Simulation summary

With r2SCAN, we obtain for orthorhombic B2NiY in Amm2, orthorhombic (at the lattice parameters of YNiC2) a density of states within about 0.2 eV of the Fermi level of 0.614 states/eV per atom and a mean Fermi velocity of 2.720 10⁵ m/s.
Calculations on rhombohedral potassium metaniobate (ε_[1-100] = +0.75%, uniaxial) with WC (remark: doubtful: the cells may differ in a second way, such as a distortion that only some of them made, so their differences needn't come from the stated change) yield a calculated smallest direct gap of 3.190 eV.
With rVV10, we obtain for Hf3Se2 in I4/mmm (+0.5% uniaxial strain along [110]) a density of states within about 0.2 eV of the Fermi level of 0.336 states/eV per atom, an energy relative to the unstrained cell of 0.441 meV/atom and a uniaxial stress, positive in tension of 1.117 GPa.
With r2SCAN, we obtain for tetragonal CoNiSi2Zr in I-4m2, tetragonal (+2% strain along [001], no Poisson relaxation) a lowest optical phonon at the zone centre (negative if imaginary) of 157.4 cm⁻¹.
With PET-MAD-S 1.6 (machine-learned potential), we obtain for tetragonal Ag3Cu in I4/mmm, tetragonal a bulk modulus of 98 GPa.
With LDA, we obtain for TiVWN3 in P-6 a calculated band gap of 0.00 eV.
Calculations on monoclinic N2O2S3 in C2/c, monoclinic (at 6 GPa) with rVV10 yield a lowest optical phonon at the zone centre (negative if imaginary) of 57.76 cm⁻¹.
With rigid-ion Morse (force field), we obtain for orthorhombic BaZnO2 (barium zinc oxide) in Cmcm, orthorhombic (under biaxial strain of +3% in the (010) plane) a volume of 15.9 Å³ per atom. Experimentally, unstrained BaZnO2 (P3121) has a volume of 17.00 Å³/atom (diffraction).
With B1WC, we obtain for monoclinic Cd3I3P in Pm, monoclinic a calculated band gap of 2.29 eV.
Calculations on 2H-stannic sulfide (+2.25% shear, axes [0001] and [11-20]) with PET-OMAD-S+D3(BJ) (machine-learned potential) (remark: doubtful: it relaxed to a cell whose proportions differ from the given one's by over 8%) yield a lowest optical phonon at the zone centre (negative if imaginary) of 207.7 cm⁻¹.
Calculations on Sn3Si2Ge in Imm2 (-1% biaxial strain in the (001) plane) with PBEsol yield a volume of 27.0 Å³ per atom.
With HSE03+SOC, we obtain for Rb4SSe in P4/mmm (-1% biaxial strain in the (001) plane) a calculated band gap of 2.52 eV.
With HISS, we obtain for hexagonal LaAlGe (lanthanum aluminum germanide) in P-6m2, hexagonal a calculated band gap of 0.00 eV. Experimentally, LaAlGe (I41md) has a band gap of 0 eV (a metal, no gap).
Calculations on orthorhombic GeNO2Y in Imma, orthorhombic with HSE06 yield a density of 6.473 g/cm³, a mean distance to the nearest neighbour of 1.991 Å, a lattice constant a of 5.293 Å, a lattice constant b of 7.394 Å, a lattice constant c of 5.442 Å and a mean distance from the Y site to its 11 nearest neighbours of 2.632 Å.
With CHGNet 0.3.0 (machine-learned potential), we obtain for orthorhombic GaSiTi in Cmcm, orthorhombic (ε_[010] = +0.8%, uniaxial) (remark: without LO-TO splitting) a highest zone-center phonon frequency of 363 cm⁻¹.
Calculations on rock-salt scandium monosulphide in Fm-3m, cubic (ε_[001] = -1.5%, uniaxial) with r2SCAN yield a density of 3.665 g/cm³, a mean distance to the nearest neighbour of 2.565 Å, a shortest distance from Sc to its first shell of neighbours of 2.565 Å, a longest distance from Sc to its first shell of neighbours of 2.608 Å and a mean transverse strain of 0.146 %. When unstrained ScS (Fm-3m) is measured, the density is 3.59 g/cm³ (pycnometry).